At the r2SCAN level, Mn5Ni5H (C2/m) shows a volume of 11.5 Å³ per atom.

At the PBE level, zabuyelite (lithium carbonate) shows a volume of 10.1 Å³ per atom. When it is measured, the volume is 9.73 Å³/atom (diffraction).